{"compound": "beta-Si3N4", "system": "+1.2% (0001) biaxial strain", "method": "DFT (PBEsol)", "lattice parameter a [angstrom]": 7.719, "c lattice constant [angstrom]": 2.897, "ρ [g/cc]": 3.117, "average nearest-neighbour interatomic distance [angstrom]": 1.747, "shortest bond length from N to its first coordination sphere [angstrom]": 1.746, "distance from N to its farthest first-shell neighbor [angstrom]": 1.756, "measured": "unstrained Si3N4 (β, P63/m): a = 7.595, c = 2.902 Å (X-ray diffraction), density = 3200 kg/m³, or 3.2 g/cm³"}
{"compound": "monoclinic Y4AsO4Cl", "space_group": "P2/m", "method": "DFT (PBE)", "lattice parameter a [angstrom]": 6.632, "lattice parameter b [angstrom]": 3.853, "c lattice constant [angstrom]": 6.820, "ρ [g/cc]": 5.050, "average nearest-neighbour interatomic distance [angstrom]": 2.386, "∠(a, c) of the conventional cell [degrees]": 90.87}
{"compound": "rhombohedral Nb3CN2", "space_group": "R32", "method": "DFT (LDA)", "lattice parameter a [angstrom]": 5.110, "c lattice constant [angstrom]": 8.497, "ρ [g/cc]": 8.264, "average nearest-neighbour interatomic distance [angstrom]": 2.213}
{"compound": "trigonal TaWCrC", "space_group": "P-3m1", "system": "+2.4% uniaxial deformation along [0001]", "method": "DFT (LDA)", "lattice parameter a [angstrom]": 2.958, "c lattice constant [angstrom]": 13.44, "ρ [g/cc]": 13.99, "average nearest-neighbour interatomic distance [angstrom]": 2.261, "shortest bond length from Cr to its first coordination sphere [angstrom]": 2.632, "distance from Cr to its farthest first-shell neighbor [angstrom]": 2.958}
{"compound": "tetragonal TaRuCoAl", "space_group": "P4mm", "system": "+1.5% (001) biaxial strain", "method": "DFT (PBEsol)", "lattice parameter a [angstrom]": 3.113, "c lattice constant [angstrom]": 5.738, "ρ [g/cc]": 10.99, "average nearest-neighbour interatomic distance [angstrom]": 2.607, "shortest bond length from Co to its first coordination sphere [angstrom]": 2.595, "distance from Co to its farthest first-shell neighbor [angstrom]": 3.113}
{"compound": "rhombohedral MoReS4", "space_group": "R3m", "system": "P = 3 GPa", "method": "PBE+D3(BJ)", "lattice parameter a [angstrom]": 3.115, "c lattice constant [angstrom]": 34.77, "ρ [g/cc]": 6.999, "average nearest-neighbour interatomic distance [angstrom]": 2.389, "shortest bond length from S to its first coordination sphere [angstrom]": 2.382, "distance from S to its farthest first-shell neighbor [angstrom]": 2.404}
{"compound": "tetragonal SrPbNb2O6", "space_group": "P4/mmm", "method": "DFT (PBE)", "lattice parameter a [angstrom]": 4.066, "c lattice constant [angstrom]": 8.167, "ρ [g/cc]": 7.091, "average nearest-neighbour interatomic distance [angstrom]": 2.197, "shortest bond length from O to its first coordination sphere [angstrom]": 2.018, "distance from O to its farthest first-shell neighbor [angstrom]": 2.065}
{"compound": "Ba2RuNbO6", "space_group": "P4/mmm", "method": "DFT (PBEsol)", "lattice parameter a [angstrom]": 4.050, "c lattice constant [angstrom]": 8.010, "ρ [g/cc]": 7.137, "average nearest-neighbour interatomic distance [angstrom]": 2.152, "shortest bond length from O to its first coordination sphere [angstrom]": 1.960, "distance from O to its farthest first-shell neighbor [angstrom]": 2.045}
{"compound": "orthorhombic CdP2", "method": "DFT (PBE)", "lattice parameter a [angstrom]": 10.00, "lattice parameter b [angstrom]": 5.477, "c lattice constant [angstrom]": 5.243, "ρ [g/cc]": 4.032, "average nearest-neighbour interatomic distance [angstrom]": 2.315, "measured": "a = 9.9, b = 5.408, c = 5.171 Å (diffraction, on the paper's own axes), density = 4.18 g/cm³ (α, single crystal, X-ray)"}
{"compound": "cubic Cu3As", "space_group": "Pm-3m", "method": "DFT (PBEsol)", "lattice parameter a [angstrom]": 3.699, "ρ [g/cc]": 8.712, "average nearest-neighbour interatomic distance [angstrom]": 2.616, "measured": "Cu3As (hexagonal): density = 8 g/cm³"}
{"compound": "BiSbSeTe2", "system": "2D sheet", "method": "DFT (PBE)", "lattice parameter a [angstrom]": 4.277, "average nearest-neighbour interatomic distance [angstrom]": 3.033, "geometric thickness (center to center of the outermost atoms) [angstrom]": 7.191, "shortest bond length from Se to its first coordination sphere [angstrom]": 3.048, "distance from Se to its farthest first-shell neighbor [angstrom]": 3.113}
{"compound": "Hg6ZnS7", "space_group": "I-4m2", "system": "at 0.5 GPa", "method": "DFT (LDA)", "lattice parameter a [angstrom]": 4.046, "c lattice constant [angstrom]": 40.54, "ρ [g/cc]": 7.476, "average nearest-neighbour interatomic distance [angstrom]": 2.476, "shortest bond length from Zn to its first coordination sphere [angstrom]": 2.334, "distance from Zn to its farthest first-shell neighbor [angstrom]": 2.334}
{"compound": "cubic AgMgAuSn", "space_group": "F-43m", "system": "P = 1.5 GPa", "method": "DFT (PBEsol)", "lattice parameter a [angstrom]": 6.681, "ρ [g/cc]": 9.977, "average nearest-neighbour interatomic distance [angstrom]": 2.893, "shortest bond length from Sn to its first coordination sphere [angstrom]": 2.893, "distance from Sn to its farthest first-shell neighbor [angstrom]": 2.893, "ΔV/V_0 [%]": -1.663}
{"compound": "TiHfCN", "space_group": "R3m", "method": "DFT (PBE)", "lattice parameter a [angstrom]": 3.155, "c lattice constant [angstrom]": 15.39, "ρ [g/cc]": 9.478, "average nearest-neighbour interatomic distance [angstrom]": 2.208, "shortest bond length from Hf to its first coordination sphere [angstrom]": 2.256, "distance from Hf to its farthest first-shell neighbor [angstrom]": 2.261}
{"compound": "monoclinic ordered Zr0.125Ti0.875N", "space_group": "P2/m", "system": "+1.2% uniaxial deformation along [001]", "method": "DFT (PBEsol)", "lattice parameter a [angstrom]": 5.197, "lattice parameter b [angstrom]": 2.995, "c lattice constant [angstrom]": 10.10, "ρ [g/cc]": 5.774, "average nearest-neighbour interatomic distance [angstrom]": 2.103, "shortest bond length from N to its first coordination sphere [angstrom]": 2.072}
{"compound": "Pd6Ge2Si", "space_group": "P-6", "system": "-1.2% biaxial strain in the (0001) plane", "method": "DFT (r2SCAN)", "lattice parameter a [angstrom]": 6.526, "c lattice constant [angstrom]": 3.608, "ρ [g/cc]": 10.13, "average nearest-neighbour interatomic distance [angstrom]": 2.476, "shortest bond length from Si to its first coordination sphere [angstrom]": 2.441, "distance from Si to its farthest first-shell neighbor [angstrom]": 2.569}
{"compound": "hexagonal LiCl", "space_group": "P63mc", "system": "-2.4% (0001) biaxial strain", "method": "DFT (PBEsol)", "lattice parameter a [angstrom]": 3.789, "c lattice constant [angstrom]": 6.323, "ρ [g/cc]": 1.791, "average nearest-neighbour interatomic distance [angstrom]": 2.332, "shortest bond length from Li to its first coordination sphere [angstrom]": 2.332, "distance from Li to its farthest first-shell neighbor [angstrom]": 2.352, "measured": "LiCl (P63mc): a = 3.852, c = 6.118 Å (film, 223 K, powder X-ray diffraction); unstrained LiCl (rock salt, Fm-3m): density = 2.068 g/cm³ (295 K, X-ray density)"}
{"compound": "orthorhombic Pb3CdSn2S6", "space_group": "Cmmm", "system": "+0.75% (100) biaxial strain", "method": "DFT (r2SCAN)", "lattice parameter a [angstrom]": 5.863, "lattice parameter b [angstrom]": 17.54, "c lattice constant [angstrom]": 5.918, "ρ [g/cc]": 6.350, "average nearest-neighbour interatomic distance [angstrom]": 2.816, "shortest bond length from Pb to its first coordination sphere [angstrom]": 2.866}
{"compound": "BaSrRu2O6", "space_group": "Imm2", "system": "-2.4% biaxial strain in the (001) plane", "method": "DFT (PBE)", "lattice parameter a [angstrom]": 5.527, "lattice parameter b [angstrom]": 7.805, "c lattice constant [angstrom]": 5.821, "ρ [g/cc]": 6.918, "average nearest-neighbour interatomic distance [angstrom]": 2.112, "shortest bond length from Sr to its first coordination sphere [angstrom]": 2.550}
{"compound": "orthorhombic Zn2NBr", "space_group": "Pnma", "system": "-1.2% (100) biaxial strain", "method": "DFT (PBE)", "lattice parameter a [angstrom]": 6.337, "lattice parameter b [angstrom]": 6.097, "c lattice constant [angstrom]": 7.680, "ρ [g/cc]": 5.029, "average nearest-neighbour interatomic distance [angstrom]": 2.078, "shortest bond length from N to its first coordination sphere [angstrom]": 1.882}
{"compound": "PtNi7", "space_group": "C2/m", "method": "DFT (PBEsol)", "lattice parameter a [angstrom]": 8.672, "lattice parameter b [angstrom]": 5.008, "c lattice constant [angstrom]": 4.327, "ρ [g/cc]": 11.37, "average nearest-neighbour interatomic distance [angstrom]": 2.466, "∠(a, c) of the conventional cell [degrees]": 109.6}
{"compound": "tetragonal Pb2ZnH6", "space_group": "I4/mmm", "method": "DFT (PBEsol)", "lattice parameter a [angstrom]": 3.535, "c lattice constant [angstrom]": 16.20, "ρ [g/cc]": 7.968, "average nearest-neighbour interatomic distance [angstrom]": 2.033}
{"compound": "triclinic Si2As3PO14", "space_group": "P1", "method": "DFT (PBEsol)", "lattice parameter a [angstrom]": 4.494, "lattice parameter b [angstrom]": 6.492, "c lattice constant [angstrom]": 7.387, "ρ [g/cc]": 4.269, "average nearest-neighbour interatomic distance [angstrom]": 1.659}
{"compound": "hexagonal Ge3Hf3N8", "space_group": "P-6", "system": "-3% (0001) biaxial strain", "method": "DFT (r2SCAN)", "lattice parameter a [angstrom]": 8.256, "c lattice constant [angstrom]": 3.314, "ρ [g/cc]": 7.346, "average nearest-neighbour interatomic distance [angstrom]": 1.883, "shortest bond length from Ge to its first coordination sphere [angstrom]": 1.815, "distance from Ge to its farthest first-shell neighbor [angstrom]": 1.911}
{"compound": "Cs2Mn3O4", "space_group": "C2/c", "method": "PBE+U", "lattice parameter a [angstrom]": 16.31, "lattice parameter b [angstrom]": 7.015, "c lattice constant [angstrom]": 6.029, "∠(a, c) of the conventional cell [degrees]": 101.2}
{"compound": "rhombohedral Pb2ZrTiO6", "space_group": "R3m", "method": "DFT (PBEsol)", "lattice parameter a [angstrom]": 5.703, "c lattice constant [angstrom]": 14.16, "ρ [g/cc]": 8.110, "average nearest-neighbour interatomic distance [angstrom]": 2.050}
{"compound": "tetragonal ordered W0.5Mo0.5O3", "space_group": "P4cc", "system": "-1% (110) biaxial strain", "method": "DFT (PBEsol)", "lattice parameter a [angstrom]": 5.162, "c lattice constant [angstrom]": 7.895, "ρ [g/cc]": 5.932, "average nearest-neighbour interatomic distance [angstrom]": 1.811, "shortest bond length from O to its first coordination sphere [angstrom]": 1.715, "distance from O to its farthest first-shell neighbor [angstrom]": 1.898}
{"compound": "Mn2PtPd", "space_group": "Pmmm", "system": "+1.2% uniaxial strain along [100]", "method": "DFT (PBEsol)", "lattice parameter a [angstrom]": 2.788, "lattice parameter b [angstrom]": 3.632, "c lattice constant [angstrom]": 5.528, "ρ [g/cc]": 12.20, "average nearest-neighbour interatomic distance [angstrom]": 2.672, "shortest bond length from Pt to its first coordination sphere [angstrom]": 2.669}
{"compound": "β-Bi2Pd", "method": "PBE+D3(BJ)", "lattice parameter a [angstrom]": 3.374, "c lattice constant [angstrom]": 12.68, "ρ [g/cc]": 12.07, "average nearest-neighbour interatomic distance [angstrom]": 2.967, "measured": "a = 3.369, c = 12.98 Å (tetragonal beta phase, single crystal, X-ray diffraction), density = 11.87 g/cm³ (β, X-ray density)"}
{"compound": "MnFe2", "space_group": "P-3m1", "system": "-3% biaxial strain in the (0001) plane", "method": "DFT (PBEsol)", "lattice parameter a [angstrom]": 3.808, "c lattice constant [angstrom]": 4.903, "ρ [g/cc]": 8.987, "average nearest-neighbour interatomic distance [angstrom]": 2.341, "shortest bond length from Mn to its first coordination sphere [angstrom]": 2.338, "distance from Mn to its farthest first-shell neighbor [angstrom]": 2.471}
{"compound": "monoclinic Co3Pt2Ni3", "space_group": "Pm", "system": "+3% uniaxial deformation along [010]", "method": "DFT (PBEsol)", "lattice parameter a [angstrom]": 4.454, "lattice parameter b [angstrom]": 2.658, "c lattice constant [angstrom]": 8.274, "ρ [g/cc]": 12.83, "average nearest-neighbour interatomic distance [angstrom]": 2.464, "shortest bond length from Co to its first coordination sphere [angstrom]": 2.414}
{"compound": "1T-PtSe2", "space_group": "P-3m1", "method": "PBE+D3(BJ)", "lattice parameter a [angstrom]": 3.771, "c lattice constant [angstrom]": 4.818, "ρ [g/cc]": 9.879, "average nearest-neighbour interatomic distance [angstrom]": 2.526, "measured": "a = 3.732, c = 5.072 Å (CdI2 type), density = 9.53 g/cm³"}